Calculated properties

When La3LuCu4O4 (I4mm) is calculated with SevenNet-l3i5 (machine-learned potential), the volume is 19.7 Å3/atom.

When MgZn2O3 (I4/mmm) ((001)-plane biaxial strain: -1.6%) is calculated with r2SCAN meta-GGA, the calculated electronic band gap is 2.18 eV. As measured, MgZn2O3 (alloy, P63mc) has a band gap of 3.99 eV (film, optical transmission).

We ran EV93 on LiCdSb (P63mc) and found that its calculated minimum direct band gap is 0.456 eV.

When CaPbMo2O8 (I-4) is calculated with PBEsol0+SOC (remark: doubtful: it includes the strain energy of another functional's geometry), the energy relative to the composition-weighted average of PbMoO4 and CaMoO4 in their I41/a forms is 10.37 meV per atom.